Task: estimate the r²SCAN result for MgGaCl3 in No. 167.
Answer: volume 23.5 Å³/atom

Task: estimate the r²SCAN result for RaRhCuH6 in No. 12.
Answer: density 5.82 g/cm³, energy above competing phases -13 meV/atom and cohesive energy 3.12 eV/atom

Task: estimate the r2SCAN+U result for Zn3FeO4 in No. 26.
Answer: volume 12.0 Å³/atom

Task: estimate the r²SCAN result for Rb4SiCl3 in No. 217.
Answer: volume 36.4 Å³/atom

Task: estimate the r²SCAN result for a FeRhAl2(111) slab in No. 129.
Answer: surface energy 1.87 J/m2

Q: What does an optimally tuned hybrid (PBE-based) give for needle-like SrHfSe3 in No. 62?
A: The tuned share of exact exchange at short range is 36.2 % and the spread of the Wannier function that it's tuned on is 2.62 Å².

Task: estimate the r²SCAN result for LiCa2CuSeS2 in R-3m.
Answer: energy of formation -1.72 eV/atom

Task: estimate the r²SCAN result for FePd7Be8 in I4132.
Answer: volume 10.9 Å³/atom

Q: What does r²SCAN give for ZnNbF6 in I4/m?
A: The density is 4.10 g/cm³, the energy above competing phases is 34 meV/atom and the cohesive energy is 4.63 eV/atom.

Q: What does r2SCAN+rVV10 give for AlCrGeSe5 in No. 14?
A: The computed least direct gap is 1.30 eV.

Q: What does r²SCAN give for Mn2Ti5N8 in No. 139?
A: The net moment is 0.47 μB/atom.

Q: What does r²SCAN give for Nb3Ag5 in P-1?
A: The density is 9.67 g/cm³, the energy above competing phases is 15 meV/atom, the cohesive energy is 4.19 eV/atom and the states at Fermi level is 0.67 per eV per atom.

Task: estimate the r2SCAN+U result for Ni3VO5 in No. 2.
Answer: net moment 0.06 μB/atom

Task: estimate the r2SCAN+U result for V5MoO12 in No. 109.
Answer: lead of the best altermagnetic order over the best other -34.6 meV per magnetic atom

Q: What does r2SCAN+rVV10 give for CdAt2 in P42/nmc?
A: The density is 6.77 g/cm³.

Q: What does vdW-DF-cx give for GaSe in No. 15?
A: The volume is 21.7 Å³/atom.
Measurements on GaSe (P63/mmc) find a volume of 24.24 Å³/atom (diffraction).

Task: estimate the r²SCAN result for WGa in C2/m.
Answer: energy of formation 0.02 eV/atom

Task: estimate the r2SCAN+U result for ZnVO3 in C2/c.
Answer: volume 10.8 Å³/atom

Task: estimate the r2SCAN+rVV10 result for Mn2Te2Se in No. 164.
Answer: net moment 0.63 μB/atom

Q: What does r²SCAN give for Ti4Mn2C in No. 227?
A: The net moment is 0.34 μB/atom.

Q: What does r2SCAN+U give for Mn3InF9 in No. 8?
A: The energy of formation is -2.77 eV/atom.

Task: estimate the r²SCAN result for a Sm2MnCo3Si4(001) slab in No. 115.
Answer: surface energy 1.73 J/m2

Q: What does r2SCAN+rVV10 give for HgZn2O3 in Pc?
A: The density is 8.03 g/cm³, the energy above competing phases is 24 meV/atom and the cohesive energy is 3.34 eV/atom.

Task: estimate the r2SCAN+rVV10 result for the (100) surface of MgTe in I-43m.
Answer: ionization energy 6.08 eV